Computed values

DFT-LDA gives rhombohedral AgLi7O4 (silver lithium oxide) [R-3m] a theoretical band-gap energy of 2.15 eV. optB88-vdW gives orthorhombic ZrTi2N3 (zirconium titanium nitride) [Immm] a theoretical band-gap energy of 0.00 eV. PBE0 gives monoclinic TiSiO4 [P2] ([010] axis strained by +2.25%, remaining dimensions unchanged) a theoretical band-gap energy of 6.44 eV. PW91 predicts that trigonal Ag-Cu-In compound Ag2CuIn [P3m1] has a theoretical band-gap energy of 0.00 eV. DFT-LDA predicts that hexagonal SnSeTe [P63mc] has a theoretical band-gap energy of 0.00 eV. HSE06@PBE gives monoclinic Sr2ZnWO6 (strontium zinc tungsten oxide) [P21/c] (under uniaxial strain of +1.5% in the [010] direction) a theoretical band-gap energy of 4.96 eV. GW (G₀W₀@PBE) gives monoclinic ordered GeS0.25Se0.75 [Pm] (remark: doubtful: the step to a band edge, which was taken from another method's bands, may not hold here) a theoretical band-gap energy of 1.05 eV. As measured, GeS0.25Se0.75 (alloy, Pnma) has a band gap of 1.27 eV (nanostructure, diffuse reflectance). DFT (PBE) gives LiLaTi2O6 [I-42m] a theoretical band-gap energy of 2.10 eV. r2SCAN meta-GGA gives hexagonal ScGa2AlO6 (scandium gallium aluminum oxide) [P-6m2] a theoretical band-gap energy of 3.30 eV. rev-vdW-DF2 gives L12 Pd3Sn ([111] axis strained by +1%, remaining dimensions unchanged) a theoretical band-gap energy of 0.00 eV. HSE06 hybrid DFT predicts that orthorhombic SrPbBi4O8 (strontium lead bismuth oxide) [Amm2] has a theoretical band-gap energy of 1.75 eV. PW91 predicts that zinc-blende InSb [F-43m] has a theoretical band-gap energy of 0.00 eV. In the lab, InSb (F-43m) shows a band gap of 0.17 eV (298 K, direct). SCAN predicts that rhombohedral Au4C2Ge [R3m] has a theoretical band-gap energy of 0.00 eV. HSE06@PBE predicts that orthorhombic tridymite (SiO2) [C2221] (-1.2% equibiaxial strain in (001)) has a theoretical band-gap energy of 7.37 eV. In the lab, unstrained SiO2 (phase not stated) shows a band gap of 9.0 eV (300 K). HSE06@PBE gives In2SeS [Pmn21] (+1.6% biaxial strain in the (001) plane, other dimensions held) a theoretical band-gap energy of 1.98 eV. HSE06@PBE gives orthorhombic NaOH a theoretical band-gap energy of 4.58 eV. r2SCAN meta-GGA gives rhombohedral ordered In0.4Sc0.2Al0.4N [R3m] (constrained to the In2GaAl2N5 lattice) a theoretical band-gap energy of 1.74 eV. HSEsol predicts that trigonal Cu2InScO4 (copper indium scandium oxide) [P-3m1] (constrained to the Cu2InAlO4 lattice) has a theoretical band-gap energy of 2.13 eV. mBJ gives monoclinic BaNCSCl [P21/m] (under uniaxial strain of +3% in the [010] direction) a theoretical band-gap energy of 5.04 eV. DFT (PBEsol) gives RuCuAl2 [Cmmm] (-1% biaxial strain in the (100) plane) a theoretical band-gap energy of 0.00 eV. MS2 gives monoclinic TaVO5 (tantalum vanadium oxide) [P2/m] a theoretical band-gap energy of 0.74 eV. DFT (PBEsol) gives tetragonal VIr (+0.75% equibiaxial strain in (001)) a theoretical band-gap energy of 0.00 eV. r2SCAN meta-GGA predicts that C14 ZrOs2 (-1.2% equibiaxial strain in (0001)) has a theoretical band-gap energy of 0.00 eV. Experiment gives unstrained ZrOs2 (C14, P63/mmc) a band gap of 0 eV (a metal, no gap). HSE06 hybrid DFT gives monoclinic Sb2Te3 [C2/c] a theoretical band-gap energy of 0.00 eV. Experiment gives Sb2Te3 (phase not stated) a band gap of 0.3 eV (thermal gap, slowly crystallized samples; zero gap also reported).